Computed values

NaGeO6I (P312) | AM05 (remark: without LO-TO splitting) | highest phonon wavenumber at q = 0 (without LO–TO splitting): 692 1/cm
InGeBi (Cm) | HSE06 (remark: without LO-TO splitting) | highest phonon wavenumber at q = 0 (without LO–TO splitting): 98 1/cm
InAl2B2N5 (Imm2), [001] axis strained uniaxially by -1.5% | PBEsol (remark: without LO-TO splitting) | highest phonon wavenumber at q = 0 (without LO–TO splitting): 938 1/cm
ScInW2N6 (Pm), -1% biaxial strain in the (100) plane | HSE06 (remark: without LO-TO splitting) | highest phonon wavenumber at q = 0 (without LO–TO splitting): 1010 1/cm
CdAlSiN3 (P21) | HSEsol (remark: without LO-TO splitting) | highest phonon wavenumber at q = 0 (without LO–TO splitting): 929 1/cm
S (P3221), [0001] axis strained uniaxially by -0.75% | r2SCAN+D3(BJ) (remark: without LO-TO splitting) | highest phonon wavenumber at q = 0 (without LO–TO splitting): 508 1/cm; vs measured: unstrained S (orthorhombic S8, Fddd): highest zone-centre phonon = 470 cm⁻¹ (powder, Raman)
delta′-NbN, +0.5% equibiaxial strain in (11-20) | r2SCAN (remark: without LO-TO splitting) | highest phonon wavenumber at q = 0 (without LO–TO splitting): 656 1/cm
CuZr2 (C2/m), under 2.5 GPa pressure | r2SCAN (remark: without LO-TO splitting) | highest phonon wavenumber at q = 0 (without LO–TO splitting): 247 1/cm
Ca3AlN3 (P4/mmm) | HSE06 (remark: without LO-TO splitting) | highest phonon wavenumber at q = 0 (without LO–TO splitting): 1008 1/cm
Ga2AlSb3 (I-4m2), +1.2% uniaxial strain along [100] | r2SCAN (remark: without LO-TO splitting) | highest phonon wavenumber at q = 0 (without LO–TO splitting): 331 1/cm
t-Se, +4.5% equibiaxial strain in (0001) | r2SCAN+D3(BJ) (remark: without LO-TO splitting) | highest phonon wavenumber at q = 0 (without LO–TO splitting): 247 1/cm; vs measured: unstrained Se (trigonal, P3121): highest zone-centre phonon = 237 cm⁻¹ (A1 Raman)
Na6OSe2 (P-3m1), in the Na6OTe2 lattice | r2SCAN+D4 (remark: without LO-TO splitting) | highest phonon wavenumber at q = 0 (without LO–TO splitting): 356 1/cm
MoCrN (P4/nmm) | PBEsol (remark: without LO-TO splitting) | highest phonon wavenumber at q = 0 (without LO–TO splitting): 576 1/cm
Ga (Cmcm) | PET-OMAD-S (machine-learned potential) (remark: without LO-TO splitting) | highest phonon wavenumber at q = 0 (without LO–TO splitting): 182 1/cm; vs measured: Ga (Cmce): highest zone-centre phonon = 246 cm⁻¹ (Raman scattering)
Ba2LaZrO6 (C2/m), under 4 GPa pressure | r2SCAN (remark: without LO-TO splitting) | highest phonon wavenumber at q = 0 (without LO–TO splitting): 705 1/cm
Sr2ZnO2Br2 (C2/m), +1% biaxial strain in the (100) plane, other dimensions held | r2SCAN (remark: without LO-TO splitting) | highest phonon wavenumber at q = 0 (without LO–TO splitting): 691 1/cm
Rb2LiTlI4 (P2/m) | SevenNet-0+D3(BJ) (machine-learned potential) (remark: without LO-TO splitting) | highest phonon wavenumber at q = 0 (without LO–TO splitting): 154 1/cm
TiCr2Mn (F-43m) | optB88-vdW (remark: without LO-TO splitting) | highest phonon wavenumber at q = 0 (without LO–TO splitting): 315 1/cm
ScNb3Zr2 (P-62m) | PBEsol (remark: without LO-TO splitting) | highest phonon wavenumber at q = 0 (without LO–TO splitting): 242 1/cm
NS (P21/c), at 6 GPa | PBEsol+D4 (remark: without LO-TO splitting) | highest phonon wavenumber at q = 0 (without LO–TO splitting): 952 1/cm
In4BiSb3 (P-43m), [001] axis strained uniaxially by +0.8% | PBEsol (remark: without LO-TO splitting) | highest phonon wavenumber at q = 0 (without LO–TO splitting): 167 1/cm
Ag4AuSn (C2), -1.2% uniaxial strain along [001] | r2SCAN (remark: without LO-TO splitting) | highest phonon wavenumber at q = 0 (without LO–TO splitting): 155 1/cm
Ba3W2O9 (R-3m) | PBEsol (remark: without LO-TO splitting) | highest phonon wavenumber at q = 0 (without LO–TO splitting): 860 1/cm
SrCo2In2 (I4/mmm), in the SrIr2In2 lattice | PBEsol (remark: without LO-TO splitting) | highest phonon wavenumber at q = 0 (without LO–TO splitting): 215 1/cm
Zn3IrAu2 (P4/mmm) | HSE06 (remark: without LO-TO splitting) | highest phonon wavenumber at q = 0 (without LO–TO splitting): 205 1/cm
Si2Ge3C (Imm2) | SevenNet-0 (machine-learned potential) (remark: doubtful: it relaxed to a cell whose proportions differ from the given one's by over 8%; without LO-TO splitting) | highest phonon wavenumber at q = 0 (without LO–TO splitting): 596 1/cm
CeFeGe3 (I4mm) | HSE06 (remark: without LO-TO splitting) | highest phonon wavenumber at q = 0 (without LO–TO splitting): 340 1/cm
MnAl (Pm-3m), -0.8% biaxial strain in the (110) plane | LDA (remark: without LO-TO splitting) | highest phonon wavenumber at q = 0 (without LO–TO splitting): 370 1/cm
GeSi2 (P-3m1), under 1.5 GPa pressure | PBEsol (remark: without LO-TO splitting) | highest phonon wavenumber at q = 0 (without LO–TO splitting): 497 1/cm
TaP (I41md), [110] axis strained uniaxially by -1.6% | PET-MAD-S 1.6+D3(BJ) (machine-learned potential) (remark: without LO-TO splitting) | highest phonon wavenumber at q = 0 (without LO–TO splitting): 408 1/cm; vs measured: unstrained TaP (I41md): highest zone-centre phonon = 411 cm⁻¹ (single crystal, Raman at room temperature)
Mg2CuAlSe4 (I-42m), +1.5% equibiaxial strain in (100) | PET-OMAD-S (machine-learned potential) (remark: without LO-TO splitting) | highest phonon wavenumber at q = 0 (without LO–TO splitting): 337 1/cm
ScInCdSe3 (Cmcm) | MACE-MPA-0 (machine-learned potential) (remark: without LO-TO splitting) | highest phonon wavenumber at q = 0 (without LO–TO splitting): 228 1/cm